DFT results

S5 Ta1 V1 (space group Pm); PET-OMAD-S (machine-learned potential); atomic volume: 20.9 Å³ per atom
CsCl-type NiMn; r2SCAN meta-GGA; atomic volume: 12.5 Å³ per atom; vs expt.: volume = 13.23 Å³/atom (diffraction)
ordered In0.4Ga0.6P0.2As0.8 (space group R3m); HSE06 hybrid DFT; calculated band gap: 0.83 eV
Cu2AlInTe4 (space group I-4); r2SCAN meta-GGA; crystallographic density Dx: 5.611 g/cm³; ⟨dNN⟩: 2.619 angstrom; length of lattice vector a: 6.138 angstrom; length of lattice vector c: 12.24 angstrom; Cu-site bond length averaged over the 4 nearest neighbours: 2.587 angstrom
Ag3 Al3 Cu1 Pt1 (space group P4mm), with the lattice vectors of PtNi3CuAl3; GGA-PBE; DOS near EF (about ±0.2 eV): 0.208 states/eV per atom
NbPbPCl, sheet; GGA-PBE; ⟨dNN⟩: 2.560 angstrom; thickness t measured between outermost atomic centres: 5.943 angstrom; length of lattice vector a: 3.359 angstrom; Nb-site bond length averaged over the 6 nearest neighbours: 2.525 angstrom
Cr1 Mn3 O7 Si1 (space group P63); r2SCAN meta-GGA; maximum atom-resolved spin moment: 4.410 Bohr magnetons
Ag1 Fe1 (space group Cmmm); GGA-PBEsol; calculated band gap: 0.00 eV
ordered In0.125Ga0.875Te0.375Se0.625 (space group P3m1), sheared by +2.25% between the [11-20] and [0001] axes; PBE0@PBE; calculated band gap: 1.44 eV
antifluorite lithium selenide (space group Fm-3m), +0.5% isotropic strain within the (110) plane; GGA-PBEsol; E_strained − E_unstrained: 0.203 meV/atom; average in-plane stress (tensile positive): 0.398 GPa
B2 RhFe (space group Pm-3m); MACE-MPA-0 (machine-learned potential); atomic volume: 13.7 Å³ per atom; vs expt.: volume = 13.41 Å³/atom (diffraction)
Al1 Cu1 Pt2 (space group P4/mmm), uniaxial strain ∥ [110]: -1.5%; GGA-PBE; calculated band gap: 0.00 eV
ordered Sr0.5Ca0.5TiO3 (space group I-42m), uniaxial strain ∥ [110]: -1%; r2SCAN meta-GGA; atomic volume: 11.6 Å³ per atom
copper indium telluride (space group I-42d), +0.75% isotropic strain within the (110) plane; PET-MAD-S 1.6 (machine-learned potential); E_strained − E_unstrained: 1.014 meV/atom; average in-plane stress (tensile positive): 0.666 GPa
zinc-blende indium phosphide (space group F-43m), +3% isotropic strain within the (001) plane; GFN1-xTB (tight binding); atomic volume: 27.2 Å³ per atom; vs expt.: unstrained InP (F-43m): volume = 25.03 Å³/atom (diffraction)
Au1 Cs2 I6 Tl1 (space group P4/mmm); r2SCAN meta-GGA; atomic volume: 43.8 Å³ per atom
ordered SrHf0.5Zr0.5O3 (space group I4/m), +0.8% isotropic strain within the (001) plane; DFT-LDA; atomic volume: 13.4 Å³ per atom
EuCo9Ge4 (space group I4/mcm); PBE+U; magnetic moment: 0.01 μ_B/atom
O6 Pb2 Zr1 (space group C222); SCAN (remark: doubtful); me*: 1.85 m_0
ordered GaP0.8As0.2 (space group I-4m2); LAK; me*: 0.25 m_0
Cu1 In1 Pd1 (space group P3m1); GGA-PBE; DOS near EF (about ±0.2 eV): 0.375 states/eV per atom; average vF: 8.060 10⁵ m/s
ordered Mg0.5Zn0.5O (space group R3m); HSE06@PBE; calculated band gap: 3.46 eV; vs expt.: Mg0.5Zn0.5O (alloy, P63mc): band gap = 4.5 eV (film)
ordered Ba0.5Sr0.5FCl (space group R-3m); vdW-DF-C09; atomic volume: 23.9 Å³ per atom
tetragonal barium titanate (space group P4mm), at a pressure of 7.5 GPa; GGA-PBE; length of lattice vector a: 3.966 angstrom; length of lattice vector c: 4.027 angstrom; crystallographic density Dx: 6.113 g/cm³; ⟨dNN⟩: 2.096 angstrom; d_min(Ba–first shell): 2.785 angstrom; d_max from Ba to its first coordination shell: 2.868 angstrom; vs expt.: BaTiO3 (P4mm) at ambient pressure: a = 3.99 Å; BaTiO3 (tetragonal, P4mm) at ambient pressure: density = 6.02 g/cm³ (calculated from crystal structure)